DFT results

[LDA] rhombohedral antimony (space group R-3m, no. 166), +1% equibiaxial strain in (11-20), other strain components zero (remark: without LO-TO splitting): top zone-centre optical mode = 150 cm-1; vs lab value: unstrained Sb (rhombohedral beta-antimony, R-3m): highest zone-centre phonon = 150.1 cm⁻¹ (Raman microscopy)
[r2SCAN+D3(BJ)] Sb2SnSe5 (space group P1), -1.6% biaxial strain in the (001) plane: calculated band gap = 1.54 eV
[AM05+SOC] TiMo3 (space group P4/mmm, no. 123): density of states within about 0.2 eV of the Fermi energy = 0.821 states/eV per atom
[SOGGA] Ga2Al3P2Sb3 (space group R3m, no. 160), pressure: 6 GPa: cell volume per atom = 23.2 Å³/atom
[r2SCAN] Ge (space group P-62m): density of states within about 0.2 eV of the Fermi energy = 0.450 states/eV per atom
[PBEsol] Pd2Cu2Zn (space group I4/mmm, no. 139): formation energy = -0.30 eV per atom
[r2SCAN] K2Pb2S3 (space group C2/m, no. 12): cell volume per atom = 32.9 Å³/atom
[HSE06] Al3InS6 (space group R3, no. 146): cell volume per atom = 18.2 Å³/atom
[HSE06] Al2BiSbO8 (space group Cmmm): calculated band gap = 2.10 eV
[r2SCAN] LaAlCN2O2 (space group P3m1, no. 156): formation energy = -1.66 eV per atom
[PET-OMat-S (machine-learned potential)] CoPdGe4 (space group R-3m, no. 166), -1% equibiaxial strain in (0001): lowest zone-center optical phonon frequency (negative if imaginary) = 72.15 cm-1
[r2SCAN0] CsCl-type cesium iodide (space group Pm-3m, no. 221): calculated lowest direct bandgap = 5.944 eV; vs lab value: band gap = 6.3 eV (B2 (CsCl-type))